Computed values

[r2SCAN+SOC] Sr2AuAg3Al4 [P-4m2]: electronic DOS in a window of about ±0.4 eV centered on the Fermi energy = 0.458 states/eV per atom
[optB88-vdW] YHBrI [P63mc], sheet, 4 layers (remark: doubtful): ionization potential = 5.50 eV
[HSE] ScURe4 [P63mc] (remark: doubtful: it includes the strain energy of another functional's geometry): heat of formation = -0.21 eV atom⁻¹
[HSE] Ti8PbO9 [R3m, no. 160], near configuration: electronic DOS in a window of about ±0.4 eV centered on the Fermi energy = 0.206 states/eV per atom
[GGA-PBEsol] (010)-oriented La2CoAg surface [P21/m, no. 11], slab thickness = 4.5 Å (remark: doubtful): electronic DOS in a window of about ±0.2 eV centered on the Fermi energy = 0.643 states/eV per atom
[LDA] Y4C2Te, (11-20) film, ≈7-Å-thick layer, indices in the ordered crystal's lattice basis: WF = 3.11 eV
[r²SCAN] Pd2P [Cmc21, no. 36], Te replacing P (9-fold site), Te doping level: 25%: electronic DOS in a window of about ±0.4 eV centered on the Fermi energy = 0.358 states/eV per atom
[MACE-MPA-0 (machine-learned potential)] GeSb2Se2Te2 [R-3m, no. 166]: elastic stiffness c44 = 10.37 GPa, polycrystalline Poisson's ratio ν (Hill average) = 0.382, longitudinal sound velocity vl (polycrystalline) = 3.083 km s⁻¹, transverse elastic wave velocity in the polycrystal = 1.349 km s⁻¹, Debye temperature (elastic) = 149.8 K
[GGA-PBEsol] NiAl2O4 [I41/amd], H substituting for O, 1 in 16: lattice parameter a = 5.700 Å, lattice constant c = 8.089 Å, average distance from the dopant site to its 4 nearest neighbors = 1.994 Å, lattice volume change on a per-atom basis = 0.001 %
[PET-OMat-S (machine-learned potential)] TaVSi [Pnma, no. 62] (remark: without LO-TO splitting): top zone-centre optical mode = 457 1/cm
[MACE-MPA-0 (machine-learned potential)] (100)-oriented TiGeO4 surface [C2/m, no. 12], slab thickness = 9.3 Å: surface energy γ = 1.02 J m-2
[r2SCAN+D3(BJ)-ATM] Y4SbBi3 [P2/c, no. 13], neutral Sb vacancy, 32-atom cell, chemical potentials of the pure elements: formation energy E_f = 3.84 eV
[r²SCAN] ZrTiPd [P4/mmm, no. 123], neutral Ti vacancy, 54-atom simulation cell: electronic DOS in a window of about ±0.4 eV centered on the Fermi energy = 0.797 states/eV per atom
[r²SCAN] Pb2CN2Br2 [C2/m, no. 12]: mass density = 6.214 g cm⁻³, average nearest-neighbor distance ⟨dNN⟩ = 2.120 Å, lattice parameter a = 9.885 Å, b-axis length = 4.233 Å, lattice constant c = 7.906 Å, lattice angle β of the conventional cell = 97.03 deg
[MACE-MPA-0 (machine-learned potential)] LiSc2NbN4 [Fmm2, no. 42], O replacing N (next to 1 Li, 1 Nb and 4 Sc), 1-in-16 replacement: ΔE_sub = -3.45 eV
[LDA] (10-11)-oriented CaSnO3 surface [R-3, no. 148], slab thickness = 9.1 Å (remark: doubtful: it includes the strain energy of another functional's geometry): surface energy γ = 1.56 J m-2
[r2SCAN+SOC] Mg4Ta3TiN8 [R-3m, no. 166], neutral Ti antisite on the Mg site (site 1 of 2), 32-atom simulation cell: electronic DOS in a window of about ±0.4 eV centered on the Fermi energy = 0.294 states/eV per atom
[HLE17] Si2GeSn [Ama2], (100) surface, 12.1 Å film, hydrogen-capped: ionization potential = 5.80 eV
[r²SCAN] Ni5GeSi [P4/mmm, no. 123], neutral Si antisite on the Ge site, 28-atom cell, chemical potentials of the pure elements: formation energy E_f = -0.71 eV
[HSE] zinc-blende InP [F-43m]: volume = 25.7 Å3/atom [experimental value: volume 25.41 Å³/atom (diffraction)]
[GGA-PBEsol] D019 WIr3, Y replacing W, Y doping level: 16.7%: electronic DOS in a window of about ±0.4 eV centered on the Fermi energy = 0.474 states/eV per atom
[GGA-PBEsol] InGaAl4P6 [P3m1, no. 156], Zn replacing In, 1-in-4 replacement (remark: doubtful: the moment doesn't fit the electron count, so bands are partly filled on this k-mesh): total magnetization of the cell = 0.556 μ_B, maximum spin magnetic moment on a single atom = 0.073 μ_B
[HSE] ScV4Ru5 [P4/mmm], (110) surface, 8.5 Å film: WF = 4.59 eV
[r²SCAN] SrMg2H6 [P-31m, no. 162]: theoretical minimum direct band gap = 3.398 eV
[HISS] CuC4N2H4Cl2 [C2/m, no. 12], sheet, 3L: total magnetic moment per atom = 0.08 μ_B/atom
[r²SCAN] Cu3AsS4 [I-42m], Te substituting for As, 1 in 5: lattice parameter a = 5.291 Å, lattice constant c = 10.57 Å, average distance from the dopant site to its 4 nearest neighbors = 2.546 Å, lattice volume change on a per-atom basis = 2.050 %
[r²SCAN] TiNb4C4 [I4/m, no. 87], B replacing C, 1-in-16 replacement: lattice parameter a = 7.038 Å, lattice constant c = 4.485 Å, average distance from the dopant site to its 6 nearest neighbors = 2.241 Å, lattice volume change on a per-atom basis = 0.579 %
[HSE] Rb3LaCl6 [R-3, no. 148], Se replacing Cl, 1-in-18 replacement: theoretical largest eigenvalue gap in the neighborhood of the Fermi level = 2.723 eV, theoretical electronic gap between occupied and empty levels = 1.802 eV, total magnetization of the cell = 1 μ_B
[HSE] NaC [Immm, no. 71], Ba replacing Na, 1-in-16 replacement (remark: doubtful: it includes the strain energy of another functional's geometry): ΔE_sub = 1.02 eV
[GGA-PBEsol] (110)-oriented MgZr3Ti2 surface [P4/mmm, no. 123], slab thickness = 8.5 Å: WF = 3.84 eV
[PET-OMAD-S (machine-learned potential)] SrRu2GeAs [I4mm, no. 107]: volume = 18.7 Å3/atom
[HSE] MgTiZn [P4/nmm], (001) surface, 10.3 Å film: theoretical bandgap = 0.00 eV